Formula & Symmetry & Case & Functional & Result & measured \\
\hline
WRh & #51 & - & DFT (PBEsol) & computed band gap 0.00 eV & WRh (phase not stated): band gap = 0 eV (a metal, no gap) \\
Mn$_{2}$Fe$_{2}$Rh$_{5}$Hg$_{3}$ & #123 & - & r2SCAN meta-GGA & shear modulus 63 GPa; Young's modulus 165 GPa & - \\
Be$_{15}$Al$_{4}$O$_{21}$ & #157 & neutral V$_{\mathrm{Al}}$ & r2SCAN meta-GGA & change of the net moment by a vacancy 3 μB & - \\
tellurium(IV) oxide (TeO$_{2}$) & #19 & - & r2SCAN+rVV10 & volume 15.1 Å³/atom & volume = 15.23 Å³/atom (diffraction) \\
CaHf$_{7}$O$_{15}$ & #1 & - & r2SCAN meta-GGA & shear modulus 85 GPa; Young's modulus 221 GPa & - \\
Hg2Al2Hf9N6 & P-3m1 & - & r2SCAN meta-GGA & volume 14.8 Å³/atom & - \\
KAgGa$_{2}$O$_{4}$ & #7 & - & HSE06 hybrid DFT & volume 14.7 Å³/atom & - \\
BaMg2Cu9 & R-3m & - & r2SCAN meta-GGA & bulk modulus 92 GPa & - \\
Ta49Si15 & P1 & - & r2SCAN meta-GGA & bulk modulus 216 GPa & - \\
inverse perovskite La$_{3}$SnN & - & - & r2SCAN+rVV10 & bulk modulus 77 GPa & - \\
KSc$_{3}$O$_{5}$ & #187 & - & r2SCAN meta-GGA & energy of formation -3.39 eV/atom & - \\
barium trititanate (BaTi$_{3}$O$_{7}$) & #12 & - & r2SCAN meta-GGA & density 4.90 g/cm³; cohesive energy 6.63 eV/atom & BaTi3O7 (phase not stated): density = 4.7 g/cm³ (pycnometric) \\
Fe$_{13}$Cu$_{2}$Si$_{4}$ & #166 & - & r2SCAN meta-GGA & computed band gap 0.00 eV & - \\
Sc$_{5}$GeS$_{5}$ & #12 & - & r2SCAN meta-GGA & energy of formation -1.98 eV/atom & - \\
Cd$_{14}$GeTe$_{16}$ & #1 & - & r2SCAN+rVV10 & shear modulus 13 GPa; Young's modulus 35 GPa & - \\
CoOsGe$_{2}$ & #4 & - & r2SCAN meta-GGA & largest atomic moment 1.26 μB; magnetisation 0.00 T; lead of parallel spins over the best other order -12 meV per magnetic atom & - \\
RbW$_{30}$Mo$_{12}$Bi$_{4}$ & #69 & - & r2SCAN meta-GGA & density 14.88 g/cm³; energy above competing phases 96 meV/atom; cohesive energy 6.66 eV/atom; states at Fermi level 0.44 per eV per atom & - \\
InAl$_{7}$N$_{8}$ & #8 & - & HSE06 hybrid DFT & computed band gap with spin-orbit coupling 4.52 eV & - \\
Hg$_{4}$Ti$_{6}$Ta$_{4}$O$_{25}$ & #2 & - & r2SCAN+U & mass that the first step gives off as O2 2.2 % & - \\
FeAs$_{2}$O$_{4}$ & #135 & - & r2SCAN+U+rVV10 & density 4.47 g/cm³; energy above competing phases 2 meV/atom & - \\
Zr$_{15}$Ag$_{2}$Hg$_{2}$Sn & #84 & - & r2SCAN+rVV10 & shear modulus 60 GPa; Young's modulus 153 GPa & - \\
GdRu$_{2}$Si & #63 & - & r2SCAN, from the Fermi surface & mean plasma frequency 2.95 eV & - \\
BiIn$_{2}$O$_{3}$F$_{3}$(010) surface & #14 & - & r2SCAN meta-GGA & ionization energy 4.91 eV & - \\
Ni$_{4}$Ge$_{3}$Si(001) surface & #11 & no spin & r2SCAN meta-GGA & surface energy 1.53 J/m2 & - \\
Tc3C2 & R-3m & - & r2SCAN meta-GGA & computed band gap 0.00 eV & - \\
K$_{3}$Rh$_{9}$In$_{3}$Sn$_{8}$ & #166 & no spin & r2SCAN+rVV10 & volume 23.3 Å³/atom & - \\
KBiO$_{2}$ & #15 & - & r2SCAN meta-GGA & energy of formation -1.50 eV/atom & - \\
HgZnTe2 & I-42d & (100) surface & r2SCAN meta-GGA & surface energy 0.28 J/m2 & - \\
GeAsSe & Pnna & - & HSE06+D3 & energy of formation -0.18 eV/atom & - \\
Be3TaN3 & P-6m2 & - & r2SCAN meta-GGA & energy of formation -1.21 eV/atom & - \\
PtSnO$_{4}$ & #62 & - & r2SCAN+rVV10 & net moment 0.00 μB/atom & - \\
V$_{9}$Te$_{8}$ & #6 & - & r2SCAN meta-GGA & energy of formation -0.53 eV/atom & - \\